## LiTaIrAl (F-43m), at 12 GPa
PBEsol+D3(BJ)-ATM results
min. optical phonon freq. at Γ (imag. as negative): 202.0 cm⁻¹
extraordinary minus ordinary refractive index: 0.000

## Ti$_{3}$RePd$_{2}$ (#123)
OFR2 results
cell volume per atom: 15.2 A^3/atom

## AlNb2W3 (P2/m)
SG4 results
calculated band-gap energy: 0.00 eV

## cubic SnO$_{2}$ (#205), ε_[111] = +1%, uniaxial
r2SCAN results
elastic strain energy: 1.065 meV atom⁻¹
longitudinal stress in uniaxial tension (+) or compression (−): 3.087 GPa

## ZrO$_{2}$ (#137), +1.5% shear, axes [100] and [001]
HSE06+BSE results
index of refraction at 589 nm (excitons included): 2.337
experiment: ZrO2 (tetragonal, P42/nmc): refractive index 2.05 (film, visible region, approximate)

## LaLu$_{3}$O$_{6}$ (#31), under biaxial strain of +2% in the (100) plane
r2SCAN results
cell volume per atom: 13.3 A^3/atom

## Ti$_{4}$RhAg (#123)
PBEsol results
remark: without LO-TO splitting
maximum zone-center phonon frequency (no LO-TO splitting): 329 cm⁻¹

## TiWCN (Amm2)
PBEsol results
min. optical phonon freq. at Γ (imag. as negative): 172.6 cm⁻¹

## CaScAu2Ga2 (P-3m1), at 4 GPa
PBEsol results
remark: without LO-TO splitting
maximum zone-center phonon frequency (no LO-TO splitting): 243 cm⁻¹

## MnAl2 (P4/mmm), on the lattice of MnGa2
WC results
net magnetization: 0.41 μB per atom

## CsCuC$_{2}$ (#131), ε_[110] = -0.75%, uniaxial
PBEsol results
remark: without LO-TO splitting
maximum zone-center phonon frequency (no LO-TO splitting): 1952 cm⁻¹
experiment: unstrained CsCuC2 (P42/mmc): highest zone-centre phonon 1945 cm⁻¹ (powder, Raman)

## Si$_{2}$Se$_{2}$SO (#5)
PBEsol results
calculated band-gap energy: 2.47 eV

## Be$_{3}$Zn$_{3}$S$_{5}$Se (#156), +2% biaxial strain in (0001), no Poisson relaxation
PBEsol results
elastic strain energy: 7.900 meV atom⁻¹
average of the two in-plane principal stresses (tension taken as positive): 3.542 GPa

## BePb$_{4}$SSe$_{4}$ (#160)
B3PW91 results
calculated direct gap E$_{g}$,dir: 2.259 eV

## MnFe$_{2}$Zn$_{4}$ (#166)
GAM results
net magnetization: 1.31 μB per atom

## H6LuOs (R-3m)
LDA results
cell volume per atom: 7.5 A^3/atom

## Ag3SO4F (P-43m), -3% uniaxial strain along [110]
HSE06 results
min. optical phonon freq. at Γ (imag. as negative): 39.70 cm⁻¹

## Mg$_{2}$ZnSSe$_{2}$ (#156), using the Cd$_{2}$ZnSSe$_{2}$ cell parameters
r2SCAN results
remark: without LO-TO splitting
maximum zone-center phonon frequency (no LO-TO splitting): 353 cm⁻¹

## Mg$_{4}$ZnCdS$_{6}$ (#12)
PBEsol results
remark: without LO-TO splitting
maximum zone-center phonon frequency (no LO-TO splitting): 372 cm⁻¹

## Sc$_{2}$O$_{2}$S (#164), ε_[0001] = -3%, uniaxial
PBEsol results
elastic strain energy: 7.580 meV atom⁻¹
longitudinal stress in uniaxial tension (+) or compression (−): -5.908 GPa

## BaAsF (Cmcm), -1% biaxial strain in the (001) plane
HSE06 results
calculated band-gap energy: 0.00 eV

## NaGdSe$_{2}$ (#166)
r2SCAN results
remark: without LO-TO splitting
maximum zone-center phonon frequency (no LO-TO splitting): 186 cm⁻¹

## KCdSbCl$_{6}$ (#149), under biaxial strain of -2% in the (0001) plane
HISS+SOC results
calculated band-gap energy: 4.39 eV

## Ag$_{3}$TaS$_{3}$Se (#160)
LDA results
calculated band-gap energy: 1.52 eV